First-principles data

[DFT (PBE)] Cd2MnS2Se (P3m1) (remark: not the ground state): magnetic moment = 0.83 μB/atom
[DFT (PBEsol)] Co2 Ge1 Si1 (No. 123), uniaxially strained by -2% along [110]: magnetic moment = 0.27 μB/atom
[DFT-LDA] VTeSe (P3m1): magnetic moment = 0.08 μB/atom
[DFT (PBEsol)] Mn1 Ni6 Pt1 (No. 123) (remark: doubtful): magnetic moment = 0.82 μB/atom
[PBE+U] Mn1 O9 Ru2 Sr3 (No. 186): magnetic moment = 0.00 μB/atom
[PBE+U] Ca1 Ni1 O6 Si2 (No. 15): magnetic moment = 0.20 μB/atom
[DFT (PBEsol)] Ba2 Fe1 Te3 (No. 174): magnetic moment = 0.68 μB/atom
[r2SCAN meta-GGA] TiVO4 (P21/c), +0.5% biaxial strain in the (001) plane: magnetic moment = 0.17 μB/atom
[DFT (PBE)] rock-salt terbium(III) nitride: magnetic moment = 3.03 μB/atom [experiment: saturation moment per atom 4.25 μB (low-temperature saturation moment)]
[r2SCAN+rVV10] stannite-type copper iron tin selenide: magnetic moment = 0.00 μB/atom
[DFT (PBEsol)] ZrTiCu2 (Cm): magnetic moment = 0.04 μB/atom
[r2SCAN meta-GGA] Fe2CoNi (Fm-3m), at 12 GPa: magnetic moment = 2.12 μB/atom
[DFT (PBEsol)] Br8 Fe1 Zn3, two-dimensional structure: magnetic moment = 0.33 μB/atom
[RPBE] LaMnSi2 (Cmcm), +1.2% biaxial strain in the (100) plane: magnetic moment = 0.48 μB/atom [experiment: LaMnSi2 (Cmcm): net moment 0.45 μB/atom (extrapolated to infinite field, at 4.2 K, by magnetic measurements, on a polycrystal)]
[DFT (PBEsol)] Fe2 Pt1 Ru1 (No. 123), same cell size and shape as RuFe2Ni: magnetic moment = 1.42 μB/atom
[optB86b-vdW] Cu3 K1 Mn1 S4 (No. 215): magnetic moment = 0.33 μB/atom
[r2SCAN meta-GGA] Mn2 O15 Pb5 Ti3 (No. 25): magnetic moment = 0.24 μB/atom
[DFT-LDA] Ca2 Fe1 Nb1 O6 (No. 123): magnetic moment = 0.27 μB/atom
[DFT (PBEsol)] Co3 Ni3 Pt2 (No. 99): magnetic moment = 1.00 μB/atom
[PBE+U] Al1 Fe1 La2 O6 (No. 225), pressure: 6 GPa: magnetic moment = 0.50 μB/atom
[r2SCAN meta-GGA] Co1 Ni1 Pd1 Ru1 (No. 47): magnetic moment = 1.36 μB/atom
[DFT (PBEsol)] Ba2 Cu1 Mo1 Se6 (No. 87): magnetic moment = 0.13 μB/atom
[DFT-LDA] K1 Se2 Ti1 (No. 160), (0001)-plane biaxial strain: -3%: magnetic moment = 0.00 μB/atom
[PBE+U] Cd2 O7 P1 V1 (No. 4): magnetic moment = 0.00 μB/atom
[DFT (PBEsol)] ZrTiSe4 (P4/mmm): magnetic moment = 0.09 μB/atom
[DFT (PBE)] La2 Mg1 Ni9 (No. 160): magnetic moment = 0.13 μB/atom
[LAK] Co1 Fe2 Mn1 (No. 166): magnetic moment = 2.49 μB/atom
[DFT (PBEsol)] Al2 La1 O6 Ti1 (No. 121), pressure: 1.5 GPa: magnetic moment = 0.10 μB/atom
[PW91] Fe2PtNi (P3m1), on the lattice of Ru2PtNi: magnetic moment = 1.66 μB/atom
[HSE06 hybrid DFT] Cu3 Li4 Nb1 O8 (No. 12): magnetic moment = 0.25 μB/atom
[DFT (PBEsol)] K2ReCl3Br3 (R3m): magnetic moment = 0.33 μB/atom
[DFT-LDA] Bi2 Br2 Mo1 W1 (No. 187): magnetic moment = 0.02 μB/atom